Calculated properties

GaTlSeTe in Fmmm, -2% uniaxial strain along [100] by GGA-PBE => calculated band gap Eg 0.4 eV
AlGaB₂N₄ in Cm, +2.4% biaxial strain in the (001) plane by GGA-PBEsol => electron effective mass 0.57 m_e
SnSr₂S₄ in Ama2, -1% uniaxial strain along [100] by GGA-PBEsol => mean atomic volume 26 Å³ per atom; vs experiment: unstrained SnSr2S4 (Ama2): volume 26.61 Å³/atom (diffraction)
In in R-3m by r²SCAN (remark: doubtful) => D(E) averaged from about 0.4 eV below to about 0.4 eV above EF 0.394 states/eV per atom
PtTiSi in F-43m, +1% uniaxial strain along [001], other dimensions held by GGA-PBE (remark: without LO-TO splitting) => highest Γ-point phonon frequency 279 cm^-1
LaPbBaPO₆ in F-43m, +2% biaxial strain in the (001) plane by HSE06@PBE => calculated minimum vertical band gap 4.365 eV
CdK₄As₂ in R-3m by r²SCAN (remark: without LO-TO splitting) => highest Γ-point phonon frequency 258 cm^-1
YPS₄ in I-4 by GGA-PBE => crystal density 2.797 g/cm^3, mean nearest-neighbour distance 2.175 Å, lattice parameter a 6.312 Å, c lattice constant 7.395 Å, average nearest-neighbor distance at the 4-coordinate Y site 2.726 Å
Ga₂Sc₃N₅ in R-3m by GGA-PBEsol => hole effective mass mh* harmonically averaged over directions 0.619 m_e
Ti₃HfSi₂Ge₂ in Pm, -0.75% biaxial strain in the (001) plane by PET-OMAD-S (machine-learned potential) => mean atomic volume 16 Å³ per atom
AlLiO₂ in P6₃/mmc by GGA-PBE => calculated band gap Eg 3.9 eV
stishovite (SiO₂) in P4₂/mnm, +2.25% shear strain between [001] and [110] by DFT-LDA => electron effective mass 0.46 m_e; vs experiment: SiO2 (amorphous): electron mass 0.5 m_e (film, tunnelling effective mass, thermally grown thin oxide, Fowler-Nordheim tunnelling)
MoHfS₄, isolated sheet, +2.25% biaxial strain in its plane by PET-OMat-S (machine-learned potential) => strain energy Es 12.62 meV atom⁻¹, mean in-plane 2D stress (positive = tensile) 2.658 N/m
SbGaAs₂ in P-4m2 by GGA-PBE (remark: without LO-TO splitting) => highest Γ-point phonon frequency 203 cm^-1
In₅LiTe₈ in C2 by PET-OMat-S+D3(BJ) (machine-learned potential) => lowest ω_opt(Γ) (< 0 if imaginary) 20.09 cm^-1
Al3PAs2 in Imm2 by DFT-LDA (remark: doubtful) => electron effective mass 0.31 m_e
Ge₃Si₃N₈ in Pm, -2% uniaxial strain along [001] by GGA-PBE => calculated minimum vertical band gap 3.581 eV
Sc2TeSe in P3m1 by r²SCAN => D(E) averaged from about 0.4 eV below to about 0.4 eV above EF 0.544 states/eV per atom
WHfO₅ in Amm2, on the lattice of TiWO5 by GGA-PBEsol => mean nearest-neighbour distance 1.879 Å, average nearest-neighbor distance at the 5-coordinate Hf site 1.960 Å
CdZnHg₃SeTe₄ in Cm by GGA-PBE => minimum first-shell distance around Se 2.715 Å, distance from Se to its farthest first-shell neighbor 2.739 Å
moissanite-6H (SiC) by PET-OMat-S (machine-learned potential) => relative energy E_rel (reference: R3m structure) 0.58 meV atom⁻¹
GaIn₃P₄ in I422, at 0.5 GPa by r²SCAN => D(E) averaged from about 0.2 eV below to about 0.2 eV above EF 0.548 states/eV per atom
Na3As in P63/mmc by SevenNet-l3i5 (machine-learned potential) => mean atomic volume 25 Å³ per atom; vs experiment: volume 25.17 Å³/atom (diffraction)
TaNbCo4 in P-6m2, -0.8% biaxial strain in the (0001) plane by GGA-PBE => magnetic moment per atom 0.2 μB per atom